Simulation summary

crystal; space group; case; theory; remark; result; observed
TiMo2; Fmmm, no. 69; (010)-oriented surface, 11.4 Å slab; PBEsol; -; work function 4.58 eV; -
PtCu3; Pm-3m, no. 221; -; PBE; -; density of states within about 0.2 eV of the Fermi level 0.459 states/eV per atom; -
ordered Hf0.5Ti0.5O2; P2/c, no. 13; -; r²SCAN; doubtful: it includes the strain energy of another functional's geometry; formation energy -3.62 eV/atom; HfTiO4 (orthorhombic alpha-PbO2 type, disordered, Pbcn): formation enthalpy = -2034 kJ/mol, or -3.513 eV/atom (powder, 298 K, oxide-melt solution calorimetry with tabulated oxide enthalpies)
zincblende GaN; -; -; PBE0@PBE; -; computed smallest direct gap 3.869 eV; band gap = 3.3 eV (cubic)
ZrTiNbN3; Imm2, no. 44; (010)-oriented surface, 4.4 Å slab; WC; -; work function 2.45 eV; -
AgCuCl2; P3m1; -; PBE; -; "elastic constant C13 33.87 GPa; elastic constant C33 67.35 GPa; elastic constant C44 4.44 GPa; Poisson's ratio (Hill average) 0.422; longitudinal speed of sound in a polycrystal 3.195 km/s; transverse speed of sound in a polycrystal 1.173 km/s"; -
TiTaSi4; P2/c, no. 13; (001)-oriented surface, 8.3 Å slab; PBE; -; surface energy 2.42 J/m2; -
TaWSSe3; P3m1, no. 156; -; PBE+D3(BJ); doubtful; density of states within about 0.4 eV of the Fermi level 0.358 states/eV per atom; -
corundum-type Ti2O3; R-3c, no. 167; (10-11)-oriented surface, 8.3 Å slab; PBEsol; -; "mean distance to the nearest neighbour 1.903 Å; distance between the film's outermost nuclei 7.723 Å; shortest distance between two atoms 1.822 Å"; -
Pb4SnS4Se; I4mm, no. 107; (100)-oriented surface, 8.5 Å slab; r²SCAN+rVV10; -; computed smallest direct gap 1.429 eV; -
NaLiCO3; C2/m; -; r²SCAN; -; volume 10.5 Å³/atom; NaLiCO3 (P1): volume = 10.78 Å³/atom (295 K, diffraction)
α-cristobalite-like CO2; P41212, no. 92; (100)-oriented surface, 8.2 Å slab; LDA; doubtful: it includes the strain energy of another functional's geometry; surface energy 0.10 J/m2; -
Na5MnO4; Pmn21, no. 31; nitrogen substitutional on oxygen (N_O) (site 1 of 3), 6.25% N doping; PBE; -; "lattice constant a 7.841 Å; lattice constant b 6.080 Å; lattice constant c 5.906 Å; mean distance from the doped site to its nearest neighbour 1.731 Å; change in volume per atom 0.504 %"; -
Mo6SnS8 Chevrel phase; -; -; PBEsol; doubtful; density of states within about 0.4 eV of the Fermi level 0.496 states/eV per atom; -
ordered Al0.5In0.25Ga0.25Te; I222, no. 23; -; PBEsol; -; formation energy -0.15 eV/atom; -
β-Ga2O3; C2/m, no. 12; (100)-oriented surface, 17.9 Å slab; r²SCAN; -; ionization energy 7.31 eV; -
In6Se5S; Cm, no. 8; 2D form, N = 2 layers; r²SCAN+D3(BJ); -; mean electron effective mass 0.18 m_e; -
BaSrBi3Sb3; P-4m2, no. 115; -; PBE; -; volume 32.2 Å³/atom; -
ordered AlP0.4As0.6; Imm2, no. 44; neutral arsenic vacancy defect (Vac_As) (site 2 of 2), periodic cell with 30 atoms; PBE+D3; doubtful: the moment doesn't fit the electron count, so bands are partly filled on this k-mesh; "net spin moment of the cell 0.894 μB; largest spin moment on one atom 0.046 μB"; -
VWSi4; Cmmm; (010) surface, 7.8 Å film; r²SCAN; -; work function 4.41 eV; -
In3Ga3AlBN8; Cm, no. 8; -; PBE; -; volume 12.4 Å³/atom; -
geikielite (MgTiO3); R-3; -; HSEsol; -; computed smallest direct gap 5.295 eV; band gap = 3.7 eV (298 K)
ordered Hg0.5Zn0.5S; P3m1, no. 156; -; PBEsol; -; volume 22.2 Å³/atom; -
Sn4PbGeTe6; C2/m, no. 12; -; LDA; -; volume 29.9 Å³/atom; -
ScInSb2Te6; -; 2D form; HSEsol; doubtful; ionization energy 5.25 eV; -
ordered Sc0.5In0.5N; C2/m, no. 12; (010)-oriented surface, 8.0 Å slab; WC; doubtful: it includes the strain energy of another functional's geometry; surface energy 2.35 J/m2; -
ordered Ca2Si0.5Ge0.5; P4/mmm, no. 123; (101)-oriented surface, 16.4 Å slab; PBEsol; -; "mean distance to the nearest neighbour 3.074 Å; distance between the film's outermost nuclei 14.36 Å; shortest distance between two atoms 3.058 Å"; -
anticotunnite Na2S; -; (010)-oriented surface, 6.5 Å slab; HSE06; -; computed band gap 2.68 eV; -
Co2Ni2GeSi3; Pm; -; r²SCAN; -; computed band gap 0.00 eV; -
ordered Sn0.375Ge0.625S0.375Se0.625; Pm, no. 6; 2D form, N = 2 layers; rev-vdW-DF2; doubtful; cleavage energy 0.45 J/m2; -
hexagonal close-packed Ti; -; neutral lattice vacancy (Vac_Ti), 36-atom supercell, referenced to the pure elements; MACE-MPA-0 (machine-learned potential); -; formation energy 2.25 eV; Ti (P63/mmc): vacancy formation energy = 1.27 eV
CoFe; -; (11-20) slab, approximately 9 Å thick, with Mo on the outermost Fe sites; PBE; doubtful; "mean distance to the nearest neighbour 2.408 Å; height between the outermost atoms 7.744 Å; distance from a replaced site to the nearest atom of the rest of the film 2.420 Å"; -